Calculations on KRuO3 (R-3, rhombohedral) with DFT-r2SCAN yield a density of 4.29 g/cm3, an energy relative to competing phases of 13 meV/atom and a cohesive energy of 4.53 eV per atom.
With DFT-PBEsol, we obtain for AuSbTe (C2/m, monoclinic) a formation enthalpy of -0.12 eV per atom.
With r²SCAN, Reuss's bound at 300 K, we obtain for KC4N3 (R-3c, rhombohedral) a bulk modulus (Reuss bound) at 300 K calculated with r²SCAN of 5 GPa.
Calculations on Cs3NiO2(O2)2 (P-1, triclinic) with r²SCAN+U (remark: the magnetic order is undecided) yield a maximum magnetic moment on an individual atom of 0.80 μB, a μ0M of 0.15 T and a FM stabilisation energy against the most favourable competing order of 0.0 meV per magnetic atom.
With rev-vdW-DF2, we obtain for IrTeI (P3m1) a computed VBM–CBM gap of 0.49 eV.
With DFT-r2SCAN, we obtain for YAu4 (I4/m, tetragonal) a net magnetic moment μ of 0.00 Bohr magnetons per atom.
Calculations on Tl7O2F3 (Cm) with DFT-HSE06 yield a computed direct gap Eg^dir of 1.51 eV.
Calculations on CePt3Si (P4mm, tetragonal) with DFT-r2SCAN yield a density of 13.64 g/cm3, a cohesive energy of 6.29 eV per atom and an electronic DOS g(EF) of 0.851 per eV per atom.
With r²SCAN+U, we obtain for RbFeF3 (P-1, triclinic) a maximum magnetic moment on an individual atom of 3.44 μB, a μ0M of 0.30 T and a FM stabilisation energy against the most favourable competing order of -18 meV per magnetic atom. Experiment gives RbFeF3 (Pm-3m) an ordered moment of 4.6 μB (for Fe). Experiment gives RbFeF3 (phase not stated) a saturation moment per atom of 0.103 μB (1.46 K, weak spontaneous moment).
Calculations on RbScOF2 (I4/mmm, tetragonal) with DFT-PBE yield a density of 4.00 g/cm3, an energy relative to competing phases of 85 meV/atom and a cohesive energy of 5.36 eV per atom.
With DFT-HSE06, we obtain for Tl2TeBr6 (Fm-3m) a computed direct gap Eg^dir of 2.64 eV. As measured, Tl2TeBr6 (P4/mnc) has an optical gap of 2.06 eV (optical).
With HSEsol, we obtain for NaCuSnSe2 (P4/nmm, tetragonal) a V/N of 21.9 Å³ per atom.
Calculations on K2PdCl4 (P4/mmm, tetragonal) with DD-r²SCANH with spin-orbit coupling yield a computed VBM–CBM gap of 5.11 eV. When K2PdCl4 (P4/mmm) is measured, the optical gap is 1.83 eV (single crystal, 8 K, optical absorption).
With r²SCAN+rVV10, we obtain for USbAs (I4/mmm, tetragonal) a maximum magnetic moment on an individual atom of 2.11 μB, a μ0M of 0.00 T, a magnitude of the spin polarization at the Fermi level of 0.0 % and a FM stabilisation energy against the most favourable competing order of -39.7 meV per magnetic atom.
With r²SCAN+rVV10, we obtain for AcAuUO6 (I-4, tetragonal) a density of 8.52 g/cm3, an energy relative to competing phases of 134 meV/atom and a cohesive energy of 5.90 eV per atom.
Calculations on natisite-type Na2TiGeO5 with DFT-PBE yield a computed VBM–CBM gap of 3.32 eV.